DFT results

Ti2Si3C3Sn2 in No. 160 by rev-vdW-DF2 => magnetic moment 0.08 μ_B/atom
Hf3PbBa2O9 in No. 123 by PBE => cell length a 4.200 Å, unit-cell edge length c 12.59 Å, crystallographic density D_x 8.683 g cm⁻³, average nearest-neighbor distance ⟨d_NN⟩ 2.269 Å
AlW in No. 123 by optB88-vdW => DOS near E_F (about ±0.2 eV) 0.555 states/eV per atom, Fermi velocity averaged over the Fermi surface 7.557 10⁵ m/s
AlNiY3S7 in No. 173, (0001) biaxial strain, ε = -1% by PBE (remark: not the ground state) => volume per atom 20.0 A^3/atom
MnZn in Pm-3m by PET-OMat-S (machine-learned potential) => compression modulus 86 GPa
tin telluride, two-dimensional crystal by optB86b-vdW => electron affinity (EA) 3.53 eV
tetracobalt nitride in No. 221 by r²SCAN => volume per atom 10.2 A^3/atom
PtRbCsI6 in No. 216 by PBE => formation energy from the elements -0.95 eV per atom
AlGa2ScO6 in No. 8, (100) biaxial strain, ε = -0.75% by PBE => volume per atom 10.7 A^3/atom
SnSbF in P-6m2, at 2 GPa by PBE+D3(BJ) => computed band-gap energy 0.00 eV
Sr2HfRuO6 in I4/m by MACE-MPA-0 (machine-learned potential) => lowest zone-center optical phonon frequency (negative if imaginary) -35.95 cm-1
cupric oxide in No. 186 by PBEsol (remark: without LO-TO splitting) => ω_max(Γ) 512 cm-1; vs lab value: CuO (monoclinic (tenorite), C2/c): highest zone-centre phonon = 625 cm⁻¹ (powder, 300 K, Raman spectroscopy)
GeSi4C5 in No. 160, using the SnSi4C5 cell parameters by PBE => computed band-gap energy 1.92 eV
AlZnEuP2 in No. 10 by PBE => magnetic moment 1.40 μ_B/atom
AgYO2 in R-3m by PBEsol => volume per atom 13.8 A^3/atom
ZnMg3O4 in No. 221 by rigid-ion Morse (force field) => ΔE (vs. Pmmm phase) 1.08 meV/atom